Compound & Space group & Case & observed & Method & Remark & Result \\
\hline
AuGd6Pd7 & R-3 & - & - & PBE+U & - & mean atomic volume 22 Å³ per atom \\
BiFe2O6Ti & R3 & - & - & PBE & - & enthalpy of formation -1.6 eV per atom \\
gamma-lithium orthovanadate & - & - & Li3VO4 (Pmn21): optical gap = 3.87 eV (single crystal, UV-visible transmission edge) & HSE06 & - & calculated band-gap energy 5.6 eV \\
AlI3 (aluminum iodide) & - & sheet, biaxial in-plane strain ε = +1% & - & HSE06 & - & calculated lowest direct bandgap 3.456 eV \\
ordered Ga2Se0.5Te2.5 & Cm & at 4 GPa & - & rev-vdW-DF2 & - & density of electronic states g(E) within roughly 0.2 eV on either side of the Fermi level 0.287 states/eV per atom \\
GaLuN3Y & Imm2 & at 6 GPa & - & PBE & - & electron effective mass 0.34 m_0 \\
ordered ScIn0.5Ga0.5S3 & Cm & (001) in-plane biaxial strain of +2%, no out-of-plane cell relaxation & - & PET-OMat-S (machine-learned potential) & - & strain energy 5.184 meV/atom; average of the two in-plane principal stresses (tension taken as positive) 1.780 GPa \\
Ta3Mo3N4 & P4mm & - & - & SevenNet-l3i5 (machine-learned potential) & - & mean atomic volume 12 Å³ per atom \\
Co3Cu5 & P-6m2 & at 12 GPa & - & SevenNet-0 (machine-learned potential) & - & mean atomic volume 12 Å³ per atom \\
BaZrO2Se & P4/mmm & at 10 GPa & - & PET-MAD-S 1.6 (machine-learned potential) & without LO-TO splitting & highest optical phonon frequency at Γ 419 1/cm \\
O5TaV & P2/m & - & O5TaV (Pnma): volume = 16.19 Å³/atom (diffraction) & PBEsol & - & mean atomic volume 12 Å³ per atom \\
Ag2Ge3Mn3 & Pn-3m & - & - & PBE & - & largest atomic spin magnetic moment 3.460 μB \\
NbW & P21/m & - & - & PBE & - & unit-cell edge length a 2.802 Å; unit-cell edge length b 4.562 Å; c 5.383 Å; crystallographic density Dx 13.56 g cm⁻³; mean NN distance 2.780 Å; lattice parameter β (conventional cell) 99.89 deg \\
Au4InBi & R3 & +3% uniaxial strain along [0001], other dimensions held & - & PBEsol & - & mean NN distance 2.893 Å; shortest In–neighbor distance in the first coordination shell 2.999 Å; longest In–neighbour distance in the first coordination sphere 3.504 Å \\
BaNb3O9Sr2 & P4/mmm & -2.25% biaxial strain parallel to (001) & - & PBEsol & - & strain perpendicular to the (001) plane 1.438 % \\
C2Hf2N3Ti3 & R3m & -2.4% biaxial strain parallel to (0001) & - & PBE & - & unit-cell edge length a 3.058 Å; c 38.57 Å; crystallographic density Dx 9.035 g cm⁻³; mean NN distance 2.162 Å; shortest Ti–neighbor distance in the first coordination shell 2.127 Å; longest Ti–neighbour distance in the first coordination sphere 2.180 Å \\
GaCl (gallium monochloride) & R-3m & - & - & vdW-DF-C09 & - & mean atomic volume 25 Å³ per atom \\
MoCo & Pm-3m & - & - & r2SCAN & - & net magnetization 1.3 μB/atom \\
GeSiO4 & P21 & - & - & SevenNet-0 (machine-learned potential) & - & enthalpy of formation -2.2 eV per atom \\
CoNi6Pt & P4/mmm & - & - & PBE & - & calculated band-gap energy 0.0 eV \\
ordered Cs0.5Na0.5I & P-3m1 & - & - & r2SCAN & - & electron effective mass 0.35 m_0 \\
IrMo4Pt3 & Pmm2 & - & - & PW91 & - & calculated band-gap energy 0.0 eV \\
N5Nb2Ta2Ti & C2/m & +2% biaxial strain parallel to (010) & - & PBE & - & density of electronic states g(E) within roughly 0.2 eV on either side of the Fermi level 0.358 states/eV per atom \\
Se4TiW & - & sheet & - & HSE03 & doubtful: this k-mesh is coarse for a metal & work function φ 5.8 eV \\
As6Ga7Sb & R3m & - & - & GFN1-xTB (tight binding) & - & mean atomic volume 25 Å³ per atom \\
BaSrAs4O12 & P2/m & - & - & PBEsol & - & enthalpy of formation -1.8 eV per atom \\
CaF4Pb & R-3m & -2% biaxial strain parallel to (0001) & - & PBEsol & without LO-TO splitting & highest optical phonon frequency at Γ 322 1/cm \\
FeRu & P4/mmm & +1% strain along the [100] axis, no transverse cell relaxation & - & PBEsol & doubtful; without LO-TO splitting & highest optical phonon frequency at Γ 161 1/cm \\
InGaSbAs & Pmm2 & - & - & optB88-vdW & doubtful: it includes the strain energy of another functional's geometry & enthalpy of formation -0.2 eV per atom \\
Ag2Cu7NiPt2 & Pmmm & at 16 GPa & - & PBEsol & - & unit-cell edge length a 3.517 Å; unit-cell edge length b 3.707 Å; c 10.94 Å; crystallographic density Dx 12.91 g cm⁻³; mean NN distance 2.497 Å; shortest Ag–neighbor distance in the first coordination shell 2.507 Å \\
ordered Ga0.5Al0.5N & R-3m & - & - & PBEsol & - & static dielectric constant ε0 30 \\
Al5Mo & P6322 & - & - & PBEsol & - & density of electronic states g(E) within roughly 0.4 eV on either side of the Fermi level 0.192 states/eV per atom \\